compound & space group & lab value & method & result \\
\hline
Hf$_{2}$TiRh & P4/mmm & - & r2SCAN & electric field gradient V$_{zz}$ at Hf -9.80 ×10²¹ V/m²; hafnium electric field gradient (EFG) asymmetry parameter 0.99; magnitude of the Hf quadrupole coupling constant 798 MHz; maximum hafnium nuclear quadrupole resonance (NQR) frequency 153 MHz; electric field gradient V$_{zz}$ at Ti -3.41 ×10²¹ V/m²; titanium electric field gradient (EFG) asymmetry parameter 0.00 \\
MgZn6Ga6 & P6/mmm & - & r2SCAN & interband imaginary permittivity ε″ at 3 eV 8.7; interband imaginary permittivity ε″ at 5 eV 1.6 \\
BaPtIn$_{2}$ & Cmcm & - & r2SCAN & calculated bandgap energy 0.00 eV \\
BaLuAgSe$_{3}$ & Cmcm & - & r²SCAN+rVV10 shifted to the HSE06 gap & calculated onset energy in excess of the band gap E$_{g}$ 0.48 eV; direct absorption onset at α = 10 μm⁻¹ 3.70 eV; direct absorption coefficient at 589 nm 0.00 per μm; η$_{max}$ of an ideal 0.5 μm thick solar cell (direct transitions only) 8.9 % \\
rhombohedral BN & - & optical gap = 5.95 eV (3-layer polytype, 8 K, micro-photoluminescence) & r2SCAN & E$_{g}$ (r2SCAN, no SOC) 4.65 eV \\
HoNiSn$_{2}$ & Pnma & - & r2SCAN & Ni–Sn nearest-neighbor distance 2.48 Å; Ho–Ni nearest-neighbor distance 3.07 Å; Ho–Sn nearest-neighbor distance 3.10 Å \\
Ba$_{3}$FeGe$_{5}$O$_{14}$ & C2 & - & HSE06 & calculated bandgap energy 1.89 eV \\
La3Mg3PdIn2 & P-62m & - & r2SCAN & ρ × λ (worst axis) 26.1 ×10⁻¹⁶ Ω m² \\
NaZnPuO5 & C2/c & - & r²SCAN shifted to the HSE06 gap & direct absorption onset at α = 1 μm⁻¹ 3.04 eV; calculated onset energy in excess of the band gap E$_{g}$ 0.25 eV; direct absorption onset at α = 10 μm⁻¹ 3.18 eV; direct absorption coefficient at 589 nm 0.00 per μm; η$_{max}$ of an ideal 0.5 μm thick solar cell (direct transitions only) 4.2 % \\
Ca2Nb2O7 & P21 & - & r2SCAN & Bader volume averaged over Ca sites 11.7 Å³; Bader volume averaged over Nb sites 9.2 Å³; Bader volume averaged over O sites 14.0 Å³ \\
CrTaO4 & I41md & CrTaO4 (alloy, P42/mnm): band gap = 2.82 eV (UV-vis diffuse reflectance) & GW (G0W0 from r²SCAN) & calculated bandgap energy 3.42 eV \\
gehlenite (Ca$_{2}$Al$_{2}$SiO$_{7}$) & - & - & r2SCAN & Si–O nearest-neighbor distance 1.63 Å; Al–O nearest-neighbor distance 1.71 Å; Ca–O nearest-neighbor distance 2.39 Å \\